Calculated properties

We ran EAM (force field) on L12 Pd3Au (space group Pm-3m) (+2% biaxial strain in the (110) plane, other dimensions held) and found that its lowest zone-centre optic mode frequency (negative when imaginary) is 97.54 cm⁻¹.
When TaWMoAs₃ (space group No. 156) is calculated with GGA-PBEsol, the ρ is 11.65 g/cm3, the average nearest-neighbor distance ⟨d_NN⟩ is 2.552 Å, the a-axis length is 3.333 Å, the c-axis length is 10.15 Å and the ⟨d⟩ from the As site to its 6 NNs is 2.563 Å.
When PtNi₅ (space group No. 10) ([010] axis strained uniaxially by +2.25%) is calculated with WC, the magnetic moment is 0.59 μ_B/atom.
We ran PW91 on La2NiMnS6 (space group Fm-3m) and found that its theoretical bandgap is 0.00 eV.
When Zr₂InC MAX phase (-1.5% (0001) biaxial strain) is calculated with DFT-LDA, the V/N is 17.2 Å³/atom.
When Y₂GaVO₇ (space group No. 8) is calculated with SCAN, the theoretical smallest direct gap is 3.336 eV.
When CdMgC₂S₆ (space group No. 148) is calculated with GGA-PBE, the harmonic average of the effective mass of holes over crystal directions is 1.153 m₀.
We ran LAK on Y₄Sb₂S₃ (space group No. 215) (remark: doubtful: the gap is so narrow that the bands may be inverted) and found that its electron band mass is 0.13 m₀.
When In₄P₂AsSb (space group No. 160) is calculated with GGA-PBEsol, the V/N is 28.3 Å³/atom.
When CaBe₂As₂ (space group No. 164) ([0001] axis strained uniaxially by -2%) is calculated with PET-OMAD-S+D3(BJ) (machine-learned potential), the V/N is 16.4 Å³/atom.
When Mn₂S₃ (space group No. 167) is calculated with GGA-PBEsol (remark: not the ground state), the V/N is 14.3 Å³/atom.
When GaAlN₂ (space group No. 160) (under +2.25% shear between [112̄0] and [11̄00]) is calculated with revPBE, the theoretical bandgap is 2.73 eV.
We ran PET-OMat-S (machine-learned potential) on Mo₃P (space group No. 121) (-1.2% (001) biaxial strain) and found that its V/N is 14.4 Å³/atom. In experiments on unstrained Mo3P (I-42m), the volume is 14.46 Å³/atom (173 K, diffraction).
We ran rev-vdW-DF2 on h-BN (space group No. 194) and found that its V/N is 8.9 Å³/atom. As measured, it has a volume of 9.04 Å³/atom (diffraction).
When MnFe₂ (space group No. 69) is calculated with MEAM (force field), the B_0 is 162 GPa.
We ran PBE0 on NaNbO3 (space group Amm2) and found that its theoretical smallest direct gap is 5.114 eV. Experiment gives NaNbO3 (Pbcm) a smallest direct gap of 4.45 eV (295 K, spectroscopic ellipsometry).
When InB6N7 (space group Fmm2) is calculated with r2SCAN+D3(BJ) (remark: doubtful: it includes the strain energy of another functional's geometry), the formation energy is -0.98 eV per atom.
We ran r2SCAN+rVV10 on K₅AgS₃ (space group No. 189) (remark: without LO-TO splitting) and found that its top zone-centre optical mode is 260 cm⁻¹.
When CSiO₄ (space group No. 20) is calculated with r²SCAN, the electron band mass is 0.55 m₀.
When Ba₂La₂Cr₄O₁₁ (space group No. 65) is calculated with r²SCAN, the maximum spin magnetic moment on a single atom is 2.790 μB.
We ran GGA-PBEsol on GeSc₂Te₄ (space group No. 67) and found that its ρ is 5.709 g/cm3, its average nearest-neighbor distance ⟨d_NN⟩ is 2.889 Å, its a-axis length is 8.164 Å, its b-axis length is 11.53 Å and its c-axis length is 8.319 Å.
We ran GGA-PBE on HfZrO₄ (space group No. 115) (under +1.12% shear between [110] and [001]) and found that its average nearest-neighbor distance ⟨d_NN⟩ is 2.068 Å, its minimum first-shell distance around Hf is 2.062 Å and its largest Hf–ligand distance in the first coordination shell is 2.071 Å.
We ran DFT-LDA on Al2InN3 (space group P-3m1) and found that its V/N is 9.6 Å³/atom.
When AuMn (space group No. 221) is calculated with DFT-LDA (remark: not the ground state), the magnetic moment is 1.94 μ_B/atom.
We ran MACE-MPA-0 (machine-learned potential) on LaNbO₄ (space group No. 65) and found that its formation energy is -3.03 eV per atom.
We ran rev-vdW-DF2 on Pb₄SeTe₃ (space group No. 166) and found that its theoretical bandgap is 0.75 eV.
We ran PBE0@PBE on Al₄P₂AsSb (space group No. 25) ([001] axis strained uniaxially by +3%) and found that its theoretical smallest direct gap is 1.968 eV.
When AsTe (space group No. 225) is calculated with revTPSS, the V/N is 25.3 Å³/atom.
We ran r²SCAN on cubic SrTiO3 (space group Pm-3m) and found that its V/N is 12.0 Å³/atom. In experiments on SrTiO3 (Pm-3m), the volume is 11.91 Å³/atom (diffraction).
We ran HSE06@PBE on K₂SrH₂Br₂ (space group No. 123) (under 4 GPa) and found that its theoretical bandgap is 3.85 eV.
We ran PBE0 on cubic BaTiO₃ (-2.4% (001) biaxial strain) and found that its theoretical smallest direct gap is 4.058 eV. As measured, unstrained BaTiO3 (Pm-3m) has a band gap of 3.41 eV (thermal gap from high-temperature equilibrium conductivity (above 600 C), conductivity minimum vs PO2).
When NaAlSi (space group No. 129) is calculated with r²SCAN, the V/N is 20.6 Å³/atom. In experiments on NaAlSi (P4/nmm), the volume is 21.03 Å³/atom (diffraction).